CSe2 (space group P42/mnm) (at 0.5 GPa) was studied in HSE06+D3, where its atomic volume equals 31.4 Å^3/atom.
cubic Laves phase Os2La was studied in r2SCAN meta-GGA, where its atomic volume equals 19.2 Å^3/atom. Measurements on it find a volume of 19.29 Å³/atom (diffraction).